First-principles data

Within HSE06@PBE, monoclinic GeC₃O₈ (C2) ((001) plane strained biaxially by +3%) is found to have a theoretical Eg (direct) of 6.479 eV. Within PBE0@PBE, cubic K2SnBr6 (Fm-3m) (-0.8% biaxial strain in the (001) plane) is found to have a theoretical Eg (direct) of 2.930 eV. orthorhombic Sn₂SiGeTe₈ (Imm2) was studied in PBEsol, where its volume per atom equals 31.2 A^3/atom. Within LDA, BaPb3 (R-3m) (+2% uniaxial strain along [0001], other dimensions held) is found to have a density of states N(E) averaged over approximately EF ± 0.4 eV of 0.484 states/eV per atom, a strain energy per atom of 2.772 meV per atom and an applied uniaxial stress (σ > 0 for tension) of 1.490 GPa. NiAs-type MoN was studied in PBE, where its volume per atom equals 10.1 A^3/atom. Experimentally, MoN (P63mc) has a volume of 10.01 Å³/atom (diffraction). Within PBEsol, tetragonal AuTlSe₂ (I4̄m2) (+1% equibiaxial strain in (001), other strain components zero) is found to have a density of states N(E) averaged over approximately EF ± 0.2 eV of 0.720 states/eV per atom, an average Fermi velocity of 4.217 10⁵ m/s, a strain energy per atom of 1.021 meV per atom and an avg. in-plane stress (+ = tension) of 0.748 GPa. Within PBEsol, trigonal MnFePtPd₉ (P3m1) is found to have a density of states N(E) averaged over approximately EF ± 0.4 eV of 1.049 states/eV per atom, a spin polarisation near the Fermi level of -14.93 % and a maximum spin magnetic moment on a single atom of 3.887 Bohr magnetons. Within HSE06, orthorhombic TiO₂ (Pca2₁) (same cell size and shape as HfO₂) is found to have a theoretical band-gap energy of 3.32 eV. When unstrained TiO2 (phase not stated) is measured, the band gap is 3.2 eV. orthorhombic MnFe₂ (Fmmm) ((001) plane strained biaxially by -4.5%) was studied in PBEsol, where its volume per atom equals 10.1 A^3/atom. trigonal NbWS₃Te (P3m1) ((0001) plane strained biaxially by -3%) was studied in TPSS, where its density of states N(E) averaged over approximately EF ± 0.2 eV equals 0.314 states/eV per atom. Within PET-OMat-S (machine-learned potential), monoclinic MgSiO₃ (Cm) (P = 2.5 GPa) is found to have a volume per atom of 10.2 A^3/atom. As measured, MgSiO3 (Pbca) at ambient pressure has a volume of 10.41 Å³/atom (diffraction). rhombohedral Co₃NiGe₄ (R3) ((0001) plane strained biaxially by -0.8%) was studied in BLYP, where its theoretical band-gap energy equals 0.00 eV.